DFT results

Within HSE06 hybrid DFT, tetragonal ordered Sn₀.₅Ge₁.₅C₃ [I4̄m2] (remark: doubtful) is found to have a calculated bandgap energy of 0.40 eV. Within HSE06 hybrid DFT, tetragonal La₄Ag₃Zn [P4/mmm] (under 2 GPa pressure) is found to have a calculated bandgap energy of 0.00 eV. Within r2SCAN meta-GGA, Al2BP3 [I-4m2] (+2.25% shear strain between [110] and [001]) is found to have a calculated bandgap energy of 1.16 eV. Within DFT-LDA, delafossite PdCoO2 [R-3m] (-0.75% uniaxial strain along [1-100]) is found to have a calculated bandgap energy of 0.00 eV. Experimentally, unstrained PdCoO2 (delafossite, R-3m) has a band gap of 0 eV (metallic, no gap). trigonal Y₃As₂Bi [P3̄m1] ((0001)-plane biaxial strain: +1.6%, cell clamped out of plane) was studied in r²SCAN+D3(BJ)-ATM, where its calculated bandgap energy equals 0.00 eV. Within HSE06+D3(BJ), PdGeSe4 [P2/m] is found to have a calculated bandgap energy of 0.00 eV. Within optB88-vdW, Ga5P2As2Sb [R3m] (at 6 GPa) (remark: doubtful: the gap is so narrow that the bands may be crossed or inverted) is found to have a calculated bandgap energy of 0.09 eV. Within DFT-LDA, KRbLaYTeS3 [Pm] is found to have a calculated bandgap energy of 1.50 eV.